ordered ZnS0.25Se0.5Te0.25 (P3m1) | MACE-MPA-0 (machine-learned potential) (remark: without LO-TO splitting) | highest-frequency Γ mode without LO–TO splitting: 286 cm⁻¹
Na6Co2O5 (P42/mnm) | PBE+U | magnetic moment: 0.00 μ_B/atom
ordered NaTa0.5Nb0.5O3 (Pmm2) | MACE-MPA-0 (machine-learned potential) | energy difference ΔE with respect to the Pm phase: 0.01 meV per atom
ordered Mg0.25Cd0.25Zn0.5S (P3m1), biaxial ε∥ = +0.5%, (0001) plane | DFT-PBEsol | lattice parameter a: 3.930 Å | unit-cell parameter c: 12.87 Å | density ρ: 3.818 g cm⁻³ | mean nearest-neighbour (NN) spacing: 2.377 Å | shortest S nearest-neighbour distance: 2.320 Å | maximum first-shell S–neighbour separation r_max: 2.516 Å
SrNbO2Se (P4/mmm) | DFT (LDA) | cell volume per atom: 16.7 A^3/atom
Li3VO4 (Pmn21), +1.5% biaxial strain in the (001) plane | DFT-PBEsol | static dielectric constant: 7.0 [measured: unstrained Li3VO4 (Pmn21): static permittivity = 6.65 (powder, microwave dielectric measurement)]
lithium molybdenum nitride (LiMoN2) (R3m), biaxial ε∥ = +2%, (10-10) plane | DFT-PBE | (10-10) out-of-plane strain: -0.840 %
BaGa2B2 (I4/mmm) | LDA (VWN) | near-Fermi-level density of states (DOS, window half-width ≈ 0.2 eV): 0.459 states/eV per atom
scandium gallium carbide (Sc3GaC) (Pm-3m) | DFT-PBE | bulk modulus K: 101 GPa
TiSn2S3Se3, sheet, -0.5% uniaxial strain along a shortest lattice vector | DFT-r2SCAN (remark: doubtful) | VBM depth below vacuum: 6.34 eV
ordered Zr0.5Ti0.5S2 (P-3m1), sheared by +5.4% between the [0001] and [1-100] axes | PBE+D3(BJ) (remark: without LO-TO splitting) | highest-frequency Γ mode without LO–TO splitting: 368 cm⁻¹
copper palladium antimonide (Cu3Pd3Sb2) (I-4m2) | MACE-MPA-0 (machine-learned potential) (remark: without LO-TO splitting) | highest-frequency Γ mode without LO–TO splitting: 179 cm⁻¹